First-principles data

According to GGA-PBEsol, the (110) surface of zincblende cadmium oxide (7.2 Å thick layer) has an ionization potential of 5.82 eV.
According to HSE06 hybrid DFT, the (11-20) surface of NaSnN (P6_3mc) (6.6 Å thick layer) has an ionization potential of 3.79 eV.
At the rev-vdW-DF2 level, the (110) surface of diamond cubic silicon (9.7 Å thick hydrogen-passivated film) shows an ionization potential of 4.74 eV.
As measured, PbS (Fm-3m) has an ionisation energy of 5 eV (photoemission threshold). At the PW91 level, the (110) surface of galena (lead(II) sulfide) (10.6 Å thick layer) shows an ionization potential of 4.38 eV.
At the DFT-LDA level, a two-dimensional crystal of In2TeSe (P6_3mc) (3 ML) (remark: doubtful) shows an ionization potential of 5.12 eV.
At the MS2 level, the (010) surface of Sb4SeTe5 (C2/m) (4.2 Å film) shows an ionization potential of 5.02 eV.
According to rev-vdW-DF2, a two-dimensional crystal of Sn4SeS3 (Pm) (1 monolayer) (remark: doubtful) has an ionization potential of 4.47 eV.
According to PBE+D4, the (11-20) surface of CaCdF4 (R-3m) (7.6 Å film) has an ionization potential of 7.03 eV.
According to r2SCAN+D4, a two-dimensional crystal of In6TeSe3S2 (remark: doubtful) has an ionization potential of 6.23 eV.
Measurements on the (110) surface of GaP (F-43m) find an ionisation energy of 6.01 eV ((110) face). At the revPBE level, the (110) surface of zincblende gallium phosphide (F-43m) (5.8 Å thick layer) shows an ionization potential of 5.27 eV.
According to HSE06@PBE, a sheet of InGaSeTe (R3m) (3 layers) (remark: doubtful) has an ionization potential of 5.84 eV.
At the optB88-vdW level, a two-dimensional crystal of Sn4S5Se3 (Cm) (2 ML) (remark: doubtful) shows an ionization potential of 6.38 eV.
According to GGA-PBEsol, the (001) surface of orthorhombic perovskite barium zirconium sulfide (3.5 Å thick layer) has an ionization potential of 4.72 eV.
In the lab, MgO (Fm-3m) shows an ionisation energy of 6.7 eV (MIES). According to HSE06@PBE, the (11-20) surface of h-BN-type magnesium oxide (8.8 Å thick layer) has an ionization potential of 6.59 eV.
At the r2SCAN+rVV10 level, a sheet of HfTiGe2Te8 (Cm) (2 layers) shows an ionization potential of 4.88 eV.
According to HSE06 hybrid DFT, a sheet of GeP has an ionization potential of 6.07 eV.
At the r2SCAN+D3(BJ) level, a sheet of InGaSSe (R3m) (1 layer) (remark: doubtful) shows an ionization potential of 6.11 eV.
According to rVV10, a two-dimensional crystal of SnGeBi4Te8 (C2/m) (1 monolayer) has an ionization potential of 5.18 eV.
According to SCAN, a two-dimensional crystal of Ga6SeS5 (remark: doubtful) has an ionization potential of 6.52 eV.
At the HSE06@PBE level, the (100) surface of Ga4AlPAs4 (Imm2) (6.0 Å film) shows an ionization potential of 5.57 eV.
At the DFT-LDA level, the (11-20) surface of TlYS2 (R-3m) (4.0 Å thick layer) shows an ionization potential of 5.71 eV.
At the GGA-PBE level, a two-dimensional crystal of TaNbWSe4S2 (remark: doubtful) shows an ionization potential of 5.64 eV.
According to PBEsol+D3(BJ), the (110) surface of chalcopyrite MgSnAs2 (I-42d) (8.7 Å film) has an ionization potential of 5.15 eV.
Measurements on AlAs (F-43m) find an ionisation energy of 6 eV. At the r2SCAN meta-GGA level, the (10-10) surface of wurtzite aluminum arsenide (14.0 Å thick layer) shows an ionization potential of 5.59 eV.